TlC4O2F2 (P-1) was studied in DFT-PBEsol, where its volume equals 13.7 Å^3/atom. Experiment gives it a volume of 13.59 Å³/atom (293 K, diffraction).
moganite (silica) (C2/c, No. 15) (under uniaxial strain of +1.5% in the [100] direction) was studied in DFT (r2SCAN), where its unit-cell parameter a equals 14.01 Å, its b-axis length equals 4.852 Å, its unit-cell edge length c equals 8.778 Å, its volumetric mass density equals 2.595 g/cc, its mean nearest-neighbour (NN) spacing equals 1.612 Å and its shortest O–X distance (X in the first shell) equals 1.611 Å. Experiment gives unstrained SiO2 (hexagonal quartz-like) a density of 2.65 g/cm³.
intermetallic MnAu5 (Pmmn, No. 59) (under biaxial strain of +2.4% in the (100) plane) was studied in DFT-PBEsol, where its magnetization M equals 0.71 μ_B/atom.
Within DFT-PBEsol, Si2C3 (C2/m, No. 12) (+2% axial strain along [100] at fixed cross-section) is found to have a directionally averaged hole effective mass (harmonic mean) of 0.424 m_e, an elastic strain energy of 5.185 meV/atom and a uniaxial stress σ (positive in tension) of 8.300 GPa.
Within DFT (r2SCAN), intermetallic Mo7Co6 (R-3m, No. 166) is found to have a formation energy per atom of 0.10 eV per atom.
A 2D sheet of Bi2O2ClBr (strained -1% along both in-plane axes) was studied in DFT-PBEsol (remark: doubtful), where its VBM depth below vacuum equals 7.22 eV.
Within rev-vdW-DF2, strontium iodide (SrI2) (R-3m, No. 166) is found to have a C33 of 15.15 GPa, a C44 of 4.93 GPa and an isotropic Poisson ratio (VRH) of 0.287.
VTiNbS6 (vanadium titanium niobium sulfide) (R3, No. 146) was studied in optB88-vdW, where its magnetization M equals 0.13 μ_B/atom.
Within DFT (r2SCAN), intermetallic CoPt2Cu3 (Pmmm, No. 47) (under biaxial strain of +1.5% in the (001) plane) is found to have a magnetization M of 0.43 μ_B/atom.
Within LDA (VWN), KNiGaF6 (P312) (spins up-up-down) is found to have a magnetization M of 0.07 μ_B/atom.
Within DFT (r2SCAN), CoAu5Ga2Bi2 (P3m1) is found to have a volume of 21.2 Å^3/atom.
Within DFT-PBEsol, intermetallic BaSrZnBi2 (Cmc21, No. 36) is found to have a volume of 34.5 Å^3/atom.
Within DFT-PBEsol, Hf3ScC2S2 (P3m1, No. 156) is found to have a volume of 14.5 Å^3/atom.
Within DD-r2SCANH, P (R-3m) (at 4 GPa) is found to have a calculated minimum direct energy gap of 2.514 eV. Experimentally, P (black phosphorus (orthorhombic), Cmce) at ambient pressure has a band gap of 0.33 eV (4.4 K, scanning tunneling spectroscopy).
Within DFT (r2SCAN), MnPt6In (P4/mmm) is found to have a density of states within about 0.2 eV of the Fermi energy of 0.759 states/eV per atom, a spin polarization near EF of 14.43 % and a largest atomic spin magnetic moment of 4.047 Bohr magnetons.
Within DFT (r2SCAN), KInSe2 (potassium indium selenide) (I-42d, No. 122) (remark: doubtful: the cell is unstable against strain in DFT) is found to have a C11 of 56.11 GPa, a C12 of 21.64 GPa, a C13 of 16.42 GPa, a C33 of 17.56 GPa and a C44 of 9.85 GPa.
intermetallic YIr2Zn3 (P6/mmm, No. 191) was studied in PET-OMAD-S (machine-learned potential), where its polycrystalline shear modulus in the Voigt-Reuss-Hill approximation equals 56.65 GPa, its polycrystalline Young's modulus (Hill) equals 150.5 GPa, its C11 equals 197.0 GPa, its C12 equals 102.8 GPa, its C13 equals 114.3 GPa and its C33 equals 281.4 GPa.
La2CF2 (R-3m, No. 166) was studied in GW (G₀W₀@r2SCAN), where its calculated minimum direct energy gap equals 1.466 eV.
Within HISS, intermetallic Ta3Nb2Fe (Cmmm, No. 65) (NM calculation) is found to have a calculated band gap of 0.00 eV.
CaPb2B6O12 (R-3, No. 148) (under biaxial strain of -0.75% in the (0001) plane) was studied in r2SCAN+rVV10, where its volume equals 11.5 Å^3/atom.
intermetallic MgSc2Fe (P4/mmm, No. 123) (ε_biax = +2% in the (001) plane, all other strains zero) was studied in DFT (r2SCAN), where its density of states within about 0.2 eV of the Fermi energy equals 0.345 states/eV per atom, its elastic strain energy equals 9.191 meV/atom and its average of the two in-plane principal stresses (tension taken as positive) equals 3.635 GPa.
4H(a)-tantalum diselenide was studied in rev-vdW-DF2, where its volume equals 22.0 Å^3/atom. In the lab, TaSe2 (P63/mmc) shows a volume of 21.58 Å³/atom (diffraction).
MnAu6Ag2 (C2/m) was studied in r2SCAN+rVV10, where its magnetization M equals 0.49 μ_B/atom.
Within hybrid DFT (HSE06), La4GeAsTe2 (P2/m, No. 10) (under biaxial strain of +1% in the (010) plane) is found to have a calculated band gap of 0.00 eV.
intermetallic Sc4AgHg2In (R-3m, No. 166) was studied in PET-OMat-S (machine-learned potential) (remark: without LO-TO splitting), where its top zone-centre optical mode equals 189 1/cm.
PdAuSi4 (palladium gold silicide) (P4/mmm, No. 123) was studied in MS-B86bl, where its formation energy per atom equals 0.06 eV per atom.
Within SevenNet-l3i5 (machine-learned potential), PbHg2ZnSe4 (lead mercury zinc selenide) (Pm, No. 6) is found to have a polycrystalline shear modulus in the Voigt-Reuss-Hill approximation of 6.88 GPa, a polycrystalline Young's modulus (Hill) of 19.45 GPa, an isotropic Poisson ratio (VRH) of 0.414, a longitudinal wave velocity of the polycrystalline aggregate of 2.658 km s⁻¹, a shear sound speed (polycrystalline) of 1.017 km s⁻¹ and a Debye characteristic temperature from elastic data of 109.4 K.
intermetallic Sr2PtZn (R3m, No. 160) was studied in DFT (r2SCAN), where its volume equals 33.2 Å^3/atom.
Within hybrid DFT (HSE06), InAlAs2 (indium aluminum arsenide) (P3m1, No. 156) (ε_biax = -3% in the (11-20) plane, all other strains zero) is found to have a frequency of the lowest Γ-point optical mode (negative values denote imaginary frequencies) of 48.85 1/cm.
SnSi8C (R3m, No. 160) (under uniaxial strain of -1.6% in the [11-20] direction) was studied in DFT-PBEsol, where its density of states within about 0.2 eV of the Fermi energy equals 0.120 states/eV per atom, its elastic strain energy equals 1.900 meV/atom and its uniaxial stress σ (positive in tension) equals -1.974 GPa.
Within r2SCAN+SOC, Re2Pt2Se5Te3 (P3m1) is found to have a magnetization M of 0.33 μ_B/atom.
α-tungsten trioxide (P4/ncc, No. 130) (under uniaxial strain of +0.75% in the [001] direction) was studied in WC (remark: doubtful), where its directionally averaged hole effective mass (harmonic mean) equals 1.725 m_e.